Simulation summary

| Crystal | Symmetry | System | Method | Remark | Result | observed |
|---|---|---|---|---|---|---|
| NpAlGa | P6/mmm | (0001) biaxial strain, ε∥ = +3.6%, ε⊥ = 0 | HISS | - | DOS near EF (about ±0.4 eV) 0.526 states/eV per atom; spin polarisation of the electronic states near the Fermi level 23.44 %; maximum site-projected spin moment 3.801 μ_B | - |
| Ga2NAs | R3m | +1.6% equibiaxial strain in (0001) | DFT-LDA | - | DOS near EF (about ±0.2 eV) 0.126 states/eV per atom; E(ε) − E(0) 5.222 meV per atom; mean biaxial stress (tension positive) 3.046 GPa | - |
| HgZnSe2 | Cm | +1.5% uniaxial strain along [11-20] | Stillinger-Weber (force field) | - | E(ε) − E(0) 1.256 meV per atom; σ (uniaxial, tension positive) 1.108 GPa | - |
| strontium metatantalate (SrTa2O6) | P4/mmm | -1% equibiaxial strain in (001) | r2SCAN meta-GGA | - | average volume per atom 13.6 Å3/atom | unstrained SrTa2O6 (Pnma): volume = 13.12 Å³/atom (diffraction) |
| C10H6Ga2F4N4 | C2/m | +3% [001] uniaxial strain | HISS | - | computed min. direct gap 5.508 eV | - |
| FeBiO4 | I41md | - | TPSS | doubtful: it includes the strain energy of another functional's geometry | E_form -1.05 eV per atom | - |
| TaNbCo5Ni | P4/mmm | - | HSE06 hybrid DFT | - | computed band gap Eg 0.00 eV | - |
| Li6TaBiO8 | Fmm2 | -3% [010] uniaxial strain | r2SCAN meta-GGA | - | electron band mass 1.12 m₀ | - |
| Zr3AlO | Cmcm | - | DFT (PBEsol) | without LO-TO splitting | highest Γ-point phonon frequency 440 1/cm | - |
| silicon ditelluride (SiTe2) | Pa-3 | +1.6% [111] uniaxial strain | PET-OMAD-S (machine-learned potential) | - | average volume per atom 25.6 Å3/atom | - |
| Ca2AuO2Cl | R-3m | -1% equibiaxial strain in (0001) | HSE06 hybrid DFT | - | electron band mass 0.52 m₀ | - |
| Ti2Pd3NiGe3 | Amm2 | - | DFT (PBEsol) | - | average volume per atom 14.9 Å3/atom | - |
| Zr4PtIn3 | P4/mmm | - | HSE06 hybrid DFT | without LO-TO splitting | highest Γ-point phonon frequency 192 1/cm | - |
| RuNiGe2Si2 | R-3m | - | HSE06 hybrid DFT | doubtful: it includes the strain energy of another functional's geometry | E_form -0.20 eV per atom | - |
| FePt2Co6 | C2/m | - | r2SCAN meta-GGA | - | DOS near EF (about ±0.2 eV) 0.790 states/eV per atom; spin polarisation of the electronic states near the Fermi level -63.77 %; maximum site-projected spin moment 2.978 μ_B | - |
| UNi4Zn | F-43m | +2.4% biaxial strain in the (001) plane, other dimensions held | r2SCAN meta-GGA | - | mean NN distance 2.544 Å; shortest center-to-vertex distance in the Ni coordination polyhedron 2.402 Å; longest center-to-vertex distance in the Ni coordination polyhedron 2.482 Å | - |
| wolframite indium tantalate | P2/c | -2% equibiaxial strain in (010) | CHGNet 0.3.0+D3(BJ) (machine-learned potential) | - | average volume per atom 12.1 Å3/atom | unstrained InTaO4 (P2/c): volume = 11.98 Å³/atom (diffraction) |
| Pt2TaTe6 | C2/m | lattice parameters set to Zr2TaTe6 values | r2SCAN+rVV10 | - | mean NN distance 2.712 Å; mean bond length between the Pt site and its 6 nearest neighbours 2.702 Å | - |
| Fe5RhPt2 | P3m1 | - | r2SCAN meta-GGA | - | E_form 0.00 eV per atom | - |
| CsMnOsO6 | P312 | - | MS-PBEl | - | net spin moment 0.44 μ_B/atom | - |
| TiIr2Ga | I4/mmm | -2% uniaxial strain along [001] | HSE06 hybrid DFT | - | DOS near EF (about ±0.2 eV) 0.188 states/eV per atom; average band velocity magnitude at EF 8.937 10⁵ m/s; E(ε) − E(0) 5.294 meV per atom; σ (uniaxial, tension positive) -5.968 GPa | - |
| Sr4PbSe5 | I4/mmm | - | TASK | - | hole conductivity effective mass (directional harmonic mean) 0.280 m₀ | - |
| Li2BeSnSe4 | I-4 | at 1.5 GPa | HSE06+BSE | - | index of refraction at 589 nm (excitons included) 2.744 | - |
| lithium orthoniobate (Li3NbO4) | I-42m | - | DD-r2SCANH | - | computed band gap Eg 8.67 eV | - |
| UPAs | P4/nmm | - | DFT (PBEsol) | - | cell length a 3.813 Å; lattice parameter c 7.803 Å; D_calc 10.07 g/cm3; mean NN distance 2.717 Å | - |
| CuB2SiO6 | R-3 | - | CHGNet 0.3.0 (machine-learned potential) | - | elastic stiffness constant C11 302.5 GPa; elastic stiffness constant C12 132.3 GPa; elastic stiffness constant C13 48.44 GPa; elastic stiffness constant C33 171.9 GPa; elastic stiffness constant C44 5.27 GPa | - |
| Ga4SbN3 | P63mc | - | DFT (PBEsol) | - | elastic stiffness constant C44 55.22 GPa; VRH Poisson's ratio 0.313; longitudinal wave velocity of the polycrystalline aggregate 5.330 km/s; transverse acoustic velocity vT in polycrystalline form 2.780 km/s; elastic-constant Debye temperature TD 376.7 K | - |
| V4CoNi3Si4 | Pmm2 | at 2 GPa | r2SCAN meta-GGA | - | average volume per atom 13.2 Å3/atom | - |
| Ba2Bi2Se7 | Imma | - | MS-B86bl | doubtful: it includes the strain energy of another functional's geometry | E_form -0.76 eV per atom | - |
| Ga2ScAl3N4P2 | Cm | +1% equibiaxial strain in (001) | N12 | - | computed band gap Eg 0.19 eV | - |
| Mn4CoPtNi4 | P4/m | +3% equibiaxial strain in (001) | v2-sregTM | not the ground state | computed band gap Eg 0.00 eV | - |
| Pd3Tl2SeS | R3m | - | r2SCAN meta-GGA | - | E_form -0.42 eV per atom | - |